Computed values

According to r2SCAN meta-GGA, NiMn₃Ta₂ [P4/mmm, #123] has a computed band gap of 0.00 eV. At the DFT (PBE) level, Fe₃U₃Sb₄ [I4̄3d, #220] shows a magnetic moment of 0.01 μB/atom. At the r2SCAN meta-GGA level, Na2Pd3O7 [C2/m] shows a computed band gap of 0.29 eV. According to r2SCAN meta-GGA, Be₂ZnN₂ [P4₂/nmc, #137] has a volume of 8.4 Å³/atom. At the DFT (PBE) level, AlMnAu₂ [Fm3̄m, #225] shows a largest atomic moment of 3.79 μB, a magnetisation of 0.69 T, a size of the spin polarisation at Fermi level of 31 % and a lead of parallel spins over the best other order of 65 meV per magnetic atom. In experiments on it, the saturation magnetisation is 0.406 T (low temperature, T to 0 K). At the r2SCAN+rVV10 level, MnRu₂Sb [Fm3̄m, #225] shows a magnetic moment of 0.00 μB/atom. At the r2SCAN+U level, MnAl₂O₇B₂ [R3̄, #148] shows a density of 2.75 g/cm³ and an energy above competing phases of 19 meV/atom. At the r2SCAN+U+rVV10 level, Rb2MnAuF8 [C2/m] shows a magnetic moment of 0.00 μB/atom. At the DFT (PBE) level, InPd₂ [Pnma, #62] shows a magnetic moment of 0.00 μB/atom. According to r2SCAN+U, Ni₂Ag₇Cl₁₁ [C2/m, #12] has a formation energy of -0.70 eV/atom. At the r2SCAN meta-GGA level, Ra3Dy4O9 [P3] (remark: 4f moments left out) shows a magnetic moment of 0.00 μB/atom. According to r2SCAN+rVV10, Mn₃Sb₂ [P4₂/mcm, #132] has a formation energy of -0.11 eV/atom. At the DFT (PBE) level, Ir₂TaSc [I4/mmm, #139] shows a density of 15.34 g/cm³, an energy above competing phases of 112 meV/atom, a cohesive energy of 7.42 eV/atom and a states at Fermi level of 0.84 per eV per atom. According to r2SCAN meta-GGA, HgTl₂F₄ [P4/mmm, #123] has a density of 7.52 g/cm³, an energy above competing phases of 164 meV/atom and a cohesive energy of 2.80 eV/atom. At the HSE06 hybrid DFT level, orthorhombic MgKCl₃ shows a computed least direct gap of 6.14 eV. At the a Pourbaix diagram (r2SCAN+rVV10, with tabulated energies of ions and oxides) level, HgBaSe₂ [Pmc2₁, #26] shows a largest share of its atoms other than O and H that dissolve or leave as gas at pH 7 from −0.7 to 0.7 V of 75 %, a volume of the solids with oxygen that it turns into where it is least stable at pH 7 from −0.7 to 0.7 V, over its own of 0.0 and a largest driving force to decompose in water at pH 7 from −0.7 to 0.7 V of 0.61 eV per atom.